At the r²SCAN0 level, substitutional Li on the Zn site in Mg3ZnO4 (#25) (biaxially strained by +0.75% in (010) (hexagonal {0001}), doped at 1 in 4) (remark: doubtful) shows a net magnetic moment of the simulation cell (spin only) of 0.499 Bohr magnetons and a highest spin magnetic moment among all atomic sites of 0.090 Bohr magnetons.

According to MACE-MPA-0 (machine-learned potential), NaLiTaNbO6 (#146) has a compression modulus of 74 GPa.

According to GGA-PBE, CaCu5-type LaNi5 (#191) has a N(E) within ~0.4 eV of E_F of 1.109 states/eV per atom, a near-E_F spin polarization of -33.98 % and a highest spin magnetic moment among all atomic sites of 0.379 Bohr magnetons.

At the GGA-PBE level, substitutional F on the O site (6-fold site) in BaSrTi2O6 (#160) (dopant: F, 8.33%) shows a calculated maximum bandgap in the neighbourhood of the Fermi energy of 1.913 eV and a calculated E_gap (HOMO-LUMO) of 0.000 eV. In the lab, Ba0.5Sr0.5TiO3 (alloy, Pm-3m) shows an optical gap of 3.05 eV (film, spin-coated at 5500 rpm on Si, annealed at 850 C, Tauc plot from reflectance).

According to GGA-PBEsol, a neutral Ca vacancy in CaSnO3 (R-3) (30-atom cell) has an average outward displacement of the defect's nearest neighbors of 0.178 Å and a greatest distance moved by any host atom of 0.231 Å.

At the DFT-LDA level, InGaN2(010) (#26) (film thickness 17.5 Å) shows a calculated energy gap of 0.54 eV. As measured, In0.5Ga0.5N (alloy, wurtzite, P63mc) has a band gap of 1.75 eV (film, 295 K, optical absorption).

At the HSEsol level, substitutional Ga on the Al site (next to 4 As) in Al2PAs (#160) (1/16 substitution) shows a calculated maximum bandgap in the neighbourhood of the Fermi energy of 1.923 eV and a calculated E_gap (HOMO-LUMO) of 1.923 eV.

At the PET-OMat-S+D3(BJ) (machine-learned potential) level, GeSiP2 (#8) shows an arithmetic mean of the Voigt and Reuss shear moduli of 27.38 GPa and an isotropic Young's modulus in the Voigt–Reuss–Hill (VRH) scheme of 62.46 GPa.

At the LAK level, delafossite LaCuO2 shows a calculated lowest direct band-gap energy E_dir of 2.885 eV.

According to mBJ, a neutral Ge vacancy in Ge3Si3N8 (P-6) (28-atom cell) has a net magnetic moment of the simulation cell (spin only) of 4 Bohr magnetons and a highest spin magnetic moment among all atomic sites of 0.617 Bohr magnetons.

At the GGA-PBE level, zincblende AlSb shows a volume per atom of 30.1 Å³ per atom. Experiment gives it a volume of 28.86 Å³/atom (diffraction).

At the HSE06 hybrid DFT level, substitutional P in a sheet of C (dopant: P, 12.5%) shows a conduction band minimum below the vacuum level of 4.13 eV.

At the AM05 level, PbCdSnTe3(11-20) (#156) (film thickness 8.8 Å) shows a conduction band minimum below the vacuum level of 3.97 eV.

At the WC level, trigonal LiNbO3(11-20) (film thickness 7.8 Å) shows an E_vac − E_VBM of 7.13 eV.

According to GGA-PBE, substitutional Cd on the In site in In2GaAl3As6 (#12) (1/6 substitution) has a N(E) within ~0.4 eV of E_F of 0.373 states/eV per atom.

According to r²SCAN0+D4, MgCdZn2O4(010) (#38) (film thickness 8.0 Å) has a conduction band minimum below the vacuum level of 4.62 eV.

According to GGA-PBEsol, Pd2Au3Sb2Si3 (#10) has a N(E) within ~0.4 eV of E_F of 0.353 states/eV per atom.

At the GGA-PBE level, rhombohedral Sb shows a N(E) within ~0.4 eV of E_F of 0.186 states/eV per atom.

At the DFT-LDA level, a neutral Li-on-Se antisite in Li3PS2Se2 (P-421m) (32-atom cell, from the pure elements) (remark: doubtful: it includes the strain energy of another functional's geometry) shows a ΔE_f of 0.72 eV.

At the GGA-PBEsol level, MgZnCd2O4 (Pm) shows a formation energy from the elements of -1.55 eV atom⁻¹.

According to RPBE, Sn5Si3 (P-43m) has a compression modulus of 45 GPa.

According to GGA-PBE, marcasite-type FeSe2(010) (film thickness 14.5 Å) (remark: doubtful) has an avg. NN distance r_NN of 2.337 Å, a film thickness (nucleus to nucleus) of 13.18 Å and a separation of the closest pair of atoms of 2.253 Å.

According to PET-OMat-S (machine-learned potential), TiTaGe2 (Amm2) (remark: doubtful) has an arithmetic mean of the Voigt and Reuss shear moduli of 37.76 GPa, an isotropic Young's modulus in the Voigt–Reuss–Hill (VRH) scheme of 103.9 GPa, a ν_H of 0.375, a longitudinal wave speed c_L in a polycrystal of 4.517 km s⁻¹, a S-wave velocity of the polycrystalline material of 2.018 km s⁻¹ and a Debye temperature from elastic constants of 264.9 K.

At the GGA-PBEsol level, Si substituting for C (next to 4 Hf and 2 Ti) in Hf3TiC4 (Pm-3m) (1 in 16) shows a N(E) within ~0.4 eV of E_F of 0.164 states/eV per atom.